DFT results

With r2SCAN, we obtain for Ag2Cs2SeTe (P4mm, tetragonal) (on the lattice of Cs2Na2SeTe) (remark: without LO-TO splitting) a highest optical phonon frequency at Γ of 97 1/cm.
With r2SCAN, we obtain for monoclinic HfO2 (-2.4% uniaxial strain along [100]) (remark: without LO-TO splitting) a highest optical phonon frequency at Γ of 789 1/cm. As measured, unstrained HfO2 (P21/c) has a highest zone-centre phonon of 773 cm⁻¹ (Raman scattering).
Calculations on Ba3CaSe4 (P4/mmm) with PBEsol (remark: without LO-TO splitting) yield a highest optical phonon frequency at Γ of 188 1/cm.
Calculations on monoclinic Ga2Se3 (+4.5% biaxial strain in the (010) plane) with r2SCAN (remark: without LO-TO splitting) yield a highest optical phonon frequency at Γ of 274 1/cm.
With PBEsol, we obtain for Al4GaPdSc (P4/mmm, tetragonal) (remark: without LO-TO splitting) a highest optical phonon frequency at Γ of 346 1/cm.
With PET-MAD-S 1.6 (machine-learned potential), we obtain for YZn3 (Pm-3m, cubic) (remark: without LO-TO splitting) a highest optical phonon frequency at Γ of 189 1/cm.
Calculations on Ga2ScLa (P4/mmm, tetragonal) (-0.5% uniaxial strain along [001]) with HISS (remark: without LO-TO splitting) yield a highest optical phonon frequency at Γ of 210 1/cm.
With MACE-MPA-0 (machine-learned potential), we obtain for InIr2Ta (Fm-3m, cubic) (remark: without LO-TO splitting) a highest optical phonon frequency at Γ of 168 1/cm.
With PBEsol, we obtain for SnCdPb3S5 (R3m, rhombohedral) (-1% uniaxial strain along [0001]) (remark: without LO-TO splitting) a highest optical phonon frequency at Γ of 242 1/cm.
Calculations on 15R-SiC (+0.8% biaxial strain in the (11-20) plane) with HSE06 (remark: without LO-TO splitting) yield a highest optical phonon frequency at Γ of 943 1/cm. In the lab, unstrained SiC (15R, R3m) shows a highest zone-centre phonon of 965 cm⁻¹ (Raman).
With PET-OMat-S (machine-learned potential), we obtain for Sc4HfTiIn6 (I4/mmm) (remark: without LO-TO splitting) a highest optical phonon frequency at Γ of 231 1/cm.
Calculations on In2Al3As5 (R3m) with PBEsol (remark: without LO-TO splitting) yield a highest optical phonon frequency at Γ of 370 1/cm.